DFT results

With GGA-PBE, we obtain for AlAs₆Ga₅ (space group #156) a lattice parameter along the a axis of 4.076 angstrom and a c of 19.94 angstrom.
Calculations on Ga substituting for Zn in BaZn2P2 (space group I4/mmm) (10% Ga) with r²SCAN yield a lattice parameter along the a axis of 4.030 angstrom, a c of 13.14 angstrom, an avg. dopant–NN distance (4 neighbors) of 2.423 angstrom and a relative change in volume per atom of 0.341 %.
Calculations on C54 titanium digermanide (space group #70) with r²SCAN yield a lattice parameter along the a axis of 5.030 angstrom, a b-axis lattice constant of 8.616 angstrom and a c of 8.758 angstrom. When it is measured, a = 8.611, b = 5.031, c = 8.789 Å (powder XRD, on the paper's own axes).
With GGA-PBEsol, we obtain for B20 MnSi (space group P213) a lattice parameter along the a axis of 4.471 angstrom, a mass density of 6.171 g cm⁻³, a mean distance to the closest neighbouring atom of 2.259 angstrom and a minimum nearest-neighbour distance of 2.259 angstrom. Experiment gives MnSi (P213) a = 4.548 Å (B20 (FeSi type)) and a density of 5.826 g/cm³ (X-ray).
Calculations on stannous fluoride (space group #92) with GGA-PBE yield a lattice parameter along the a axis of 5.267 angstrom, a c of 8.520 angstrom, a mass density of 4.404 g cm⁻³, a mean distance to the closest neighbouring atom of 2.126 angstrom and a minimum nearest-neighbour distance of 2.126 angstrom. Experimentally, SnF2 (monoclinic, C2/c) has a density of 4.87 g/cm³ (single crystal).
With r²SCAN, we obtain for a phosphorus substitutional on sulfur (next to 1 Sn and 2 Zr) in a sheet of S₆Sn₂Zr (P doping level: 16.7%) a lattice parameter along the a axis of 3.628 angstrom, a b-axis lattice constant of 19.11 angstrom, a separation of the outermost nuclei along the surface normal of 3.111 angstrom, an avg. dopant–NN distance (3 neighbors) of 2.654 angstrom and a relative change in area per atom of -1.690 %.
Calculations on an antimony substitutional on titanium in dolomite-type B₂BaO₆Ti (1 out of 4) with r²SCAN yield a lattice parameter along the a axis of 5.056 angstrom, a c of 16.81 angstrom, an avg. dopant–NN distance (6 neighbors) of 2.089 angstrom and a relative change in volume per atom of 2.926 %.
Calculations on substitutional lead in bcc indium (1 out of 32) with r²SCAN yield a lattice parameter along the a axis of 3.775 angstrom, an avg. dopant–NN distance (8 neighbors) of 3.348 angstrom and a relative change in volume per atom of 0.795 %.
Calculations on S₅SeTiZr (space group #6) with PBE+D3(BJ) yield a lattice parameter along the a axis of 4.982 angstrom, a b-axis lattice constant of 3.518 angstrom, a c of 8.968 angstrom, a mass density of 4.019 g cm⁻³, a mean distance to the closest neighbouring atom of 2.341 angstrom and an angle between the a and c axes of the conventional cell of 96.06 degrees.
With PBE+D3(BJ), we obtain for Sb substituting for Te in HfSTe (space group P3m1) (1 in 9) a lattice parameter along the a axis of 3.717 angstrom, a c of 6.270 angstrom, an avg. dopant–NN distance (3 neighbors) of 2.936 angstrom and a relative change in volume per atom of -0.649 %.
Calculations on orthorhombic barium bromide with r²SCAN yield a lattice parameter along the a axis of 8.318 angstrom, a b-axis lattice constant of 4.988 angstrom and a c of 9.980 angstrom. In the lab, BaBr2 (Pnma) shows a = 8.276, b = 4.956, c = 9.919 Å (quoted from Brackett et al., on the paper's own axes).
Calculations on SeTeZr (space group #164) with PBE+D3(BJ) yield a lattice parameter along the a axis of 3.809 angstrom and a c of 12.64 angstrom.
Calculations on Cu2O (space group Pn-3m) with GGA-PBEsol yield a lattice parameter along the a axis of 4.224 angstrom, a mass density of 6.307 g cm⁻³, a mean distance to the closest neighbouring atom of 1.829 angstrom and a minimum nearest-neighbour distance of 1.829 angstrom. Experimentally, Cu2O (Pn-3m) has a = 4.27 Å and a density of 6.1 g/cm³.
Calculations on Cr substituting for Fe in LiFeP (space group P4/nmm) (25% Cr) with GGA-PBEsol yield a lattice parameter along the a axis of 3.632 angstrom, a c of 6.019 angstrom, an avg. dopant–NN distance (4 neighbors) of 2.257 angstrom and a relative change in volume per atom of 1.039 %.
Calculations on GeMg₆SiSn (space group #44) with GGA-PBE yield a lattice parameter along the a axis of 4.624 angstrom, a b-axis lattice constant of 6.534 angstrom, a c of 13.82 angstrom, a mass density of 2.906 g cm⁻³, a mean distance to the closest neighbouring atom of 2.787 angstrom and a minimum nearest-neighbour distance of 2.765 angstrom.
With r²SCAN, we obtain for chalcopyrite As₂MgSn a lattice parameter along the a axis of 6.124 angstrom and a c of 11.80 angstrom.
With PBE+D3(BJ), we obtain for Bi₂SSb₂Se₃Te₂ (space group #6) a lattice parameter along the a axis of 7.173 angstrom, a b-axis lattice constant of 4.140 angstrom, a c of 9.851 angstrom, a mass density of 6.934 g cm⁻³, a mean distance to the closest neighbouring atom of 2.846 angstrom and an angle between the a and c axes of the conventional cell of 103.9 degrees.
With GGA-PBE, we obtain for Al₄PdZn (space group #97) a lattice parameter along the a axis of 6.237 angstrom, a c of 5.021 angstrom, a mass density of 4.756 g cm⁻³, a mean distance to the closest neighbouring atom of 2.622 angstrom and a minimum nearest-neighbour distance of 2.511 angstrom.
With GGA-PBEsol, we obtain for MgZn3O4 (space group R3m) a lattice parameter along the a axis of 3.224 angstrom, a c of 31.45 angstrom, a mass density of 5.005 g cm⁻³, a mean distance to the closest neighbouring atom of 1.968 angstrom and a minimum nearest-neighbour distance of 1.962 angstrom.
Calculations on Se substituting for P (site 1 of 4) in Cu4SnP10 (space group R3m) (1 in 20) with r²SCAN yield a lattice parameter along the a axis of 7.283 angstrom, a c of 17.78 angstrom, an avg. dopant–NN distance (4 neighbors) of 2.395 angstrom and a relative change in volume per atom of 0.252 %.
With r²SCAN, we obtain for a tin substitutional on antimony (next to 2 Al and 2 Ga) in AlGa₃P₂Sb₂ (space group #8) (1 out of 8) a lattice parameter along the a axis of 15.23 angstrom, a b-axis lattice constant of 4.032 angstrom, a c of 7.143 angstrom, an avg. dopant–NN distance (4 neighbors) of 2.590 angstrom and a relative change in volume per atom of -0.190 %.
Calculations on an antimony substitutional on silicon (site 1 of 5) in Ge₃Si₅ (space group #156) ((0001)-oriented, in-plane biaxial strain of -3%, 1 of 20 sites doped) with GGA-PBE yield a lattice parameter along the a axis of 3.809 angstrom, a c of 13.18 angstrom, an avg. dopant–NN distance (4 neighbors) of 2.579 angstrom and a relative change in volume per atom of 0.988 %.
Calculations on MoO₁₂W₃ (space group #75) with GGA-PBE yield a lattice parameter along the a axis of 5.308 angstrom and a c of 8.050 angstrom.
Calculations on MgS (space group P63mc) with GGA-PBEsol yield a lattice parameter along the a axis of 4.008 angstrom and a c of 12.96 angstrom.
With GGA-PBEsol, we obtain for Rb substituting for Cs in cubic perovskite CsCdF3 (space group Pm-3m) (1 in 8) a lattice parameter along the a axis of 4.461 angstrom, an avg. dopant–NN distance (12 neighbors) of 3.121 angstrom and a relative change in volume per atom of -0.443 %.
Calculations on Al₃InN₄ (space group #156) with GGA-PBEsol yield a lattice parameter along the a axis of 3.207 angstrom and a c of 20.92 angstrom.
With GGA-PBEsol, we obtain for Ge₅STe₄ (space group #8) a lattice parameter along the a axis of 7.278 angstrom, a b-axis lattice constant of 4.090 angstrom, a c of 16.70 angstrom, a mass density of 6.100 g cm⁻³, a mean distance to the closest neighbouring atom of 2.723 angstrom and an angle between the a and c axes of the conventional cell of 97.44 degrees.
With PBE+D3(BJ), we obtain for a bromine substitutional on sulfur in BiSSbTe₂ (space group #160) (1 out of 7) a lattice parameter along the a axis of 4.255 angstrom, a c of 28.59 angstrom, an avg. dopant–NN distance (6 neighbors) of 3.134 angstrom and a relative change in volume per atom of 1.465 %.
Calculations on O substituting for N (4-fold site) in NaGe2N3 (space group Cmc21) (1 in 18) with GGA-PBE yield a lattice parameter along the a axis of 10.01 angstrom, a b-axis lattice constant of 5.881 angstrom, a c of 5.227 angstrom, an avg. dopant–NN distance (2 neighbors) of 1.895 angstrom and a relative change in volume per atom of 1.731 %.
Calculations on Ga substituting for Al in InAlAsSb (space group R3m) (1 in 7) with GGA-PBEsol yield a lattice parameter along the a axis of 4.307 angstrom, a c of 21.34 angstrom, an avg. dopant–NN distance (4 neighbors) of 2.599 angstrom and a relative change in volume per atom of 0.121 %.
With PBE+D3(BJ), we obtain for a tellurium substitutional on iodine (next to 2 Cd) in Br₂CdI₂Mg (space group #25) (1 out of 8) a lattice parameter along the a axis of 4.237 angstrom, a b-axis lattice constant of 4.187 angstrom, a c of 12.03 angstrom, an avg. dopant–NN distance (2 neighbors) of 2.763 angstrom and a relative change in volume per atom of -0.559 %.
Calculations on HfNiSi (space group #119) (biaxially strained by -0.75% in the ordered crystal's own (001) plane) with GGA-PBE yield a lattice parameter along the a axis of 4.059 angstrom and a c of 5.852 angstrom.